DFT results

Formula & Symmetry & Theory & Isotropic Eliashberg T$_c$ [K] & measured \\
\hline
CaSi$_2$ & I4$_1$/amd & isotropic Eliashberg theory in PBEsol & 0.5 & superconducting temperature 1.58 K (α-ThSi2 type, phase made at high pressure) \\
dyscrasite (Ag$_3$Sb) & Pmm2 & isotropic Eliashberg theory in PBEsol & 1.0 & - \\
Li2In & Cmcm & isotropic Eliashberg theory in PBEsol & 0.2 & - \\
ScZrN$_2$ & R$\bar{3}$m & isotropic Eliashberg theory in PBEsol & 2.0 & - \\
Ca$_2$InN & Cmcm & isotropic Eliashberg theory in PBEsol & 1.9 & superconducting temperature 0.6 K (from the heat capacity's jump, on a polycrystal) \\
A15 Mo$_3$Re & - & isotropic Eliashberg theory in PBEsol & 7.7 & superconducting temperature 15 K (A15) \\
ScS & P63/mmc & isotropic Eliashberg theory in PBEsol & 0.2 & ScS (Fm-3m): superconducting temperature 4.8 K (by specific heat, on a polycrystal) \\
La4AlCl3 & Pm-3m & isotropic Eliashberg theory in PBEsol & 0.4 & - \\
Li3Ga2 & R-3m & isotropic Eliashberg theory in r2SCAN & 0.2 & - \\
SrYIr$_4$ & F$\bar{4}$3m & isotropic Eliashberg theory in PBEsol & 11.8 & - \\
CaZrHg$_6$ & Fm$\bar{3}$m & isotropic Eliashberg theory in PBEsol & 1.8 & - \\
RbBiO$_3$ & Pm$\bar{3}$m & isotropic Eliashberg theory in PBEsol & 9.4 & - \\
CaPt & P63/mmc & isotropic Eliashberg theory in PBEsol & 0.0 & - \\
ZrSn$_2$ & Fddd & isotropic Eliashberg theory in PBEsol & 0.0 & - \\
PtAg$_3$ & Pm$\bar{3}$m & isotropic Eliashberg theory in PBEsol & 0.0 & - \\
LaRh$_3$B$_2$ & P6/mmm & isotropic Eliashberg theory in PBEsol & 5.0 & superconducting temperature 2.82 K (CaCu5 type) \\
ThHfSn & P4/nmm & isotropic Eliashberg theory in PBEsol & 0.0 & - \\
HfZrCu & Ima2 & isotropic Eliashberg theory in PBEsol & 11.9 & - \\
AlLa3Cl3 & Pm-3m & isotropic Eliashberg theory in PBEsol & 0.0 & - \\
ScZrCo$_4$Si$_4$ & P4/mmm & isotropic Eliashberg theory in PBEsol & 0.0 & - \\
Ti$_5$Al$_2$C$_2$N & R$\bar{3}$m & isotropic Eliashberg theory in PBEsol & 0.0 & - \\
Hf$_2$PdH$_2$ & I4/mmm & isotropic Eliashberg theory in PBEsol & 4.6 & - \\
Li$_4$MoB$_4$ & P$\bar{3}$m1 & isotropic Eliashberg theory in PBEsol & 0.9 & - \\
alpha-ThSi2-type LaSi$_2$ & - & isotropic Eliashberg theory in PBEsol & 2.2 & superconducting temperature 2.3 K (tetragonal) \\
PbAs & Fm$\bar{3}$m & isotropic Eliashberg theory in PBEsol & 1.8 & - \\
Ti6In2H & P-3m1 & isotropic Eliashberg theory in r2SCAN & 2.5 & - \\
Th$_2$IrSi$_3$ & Imm2 & isotropic Eliashberg theory in PBEsol & 0.3 & - \\
TiNb$_4$MoSn$_2$ & P$\bar{4}$m2 & isotropic Eliashberg theory in PBEsol & 19.5 & - \\
Li5Zn4 & P-3m1 & isotropic Eliashberg theory in PBEsol & 0.6 & - \\
YIrP & I4$_1$md & isotropic Eliashberg theory in PBEsol & 4.6 & - \\
Li2PdBi & F-43m & isotropic Eliashberg theory in r2SCAN & 1.0 & - \\
SnNb$_2$S$_4$ & R$\bar{3}$m & isotropic Eliashberg theory in r2SCAN & 12.9 & - \\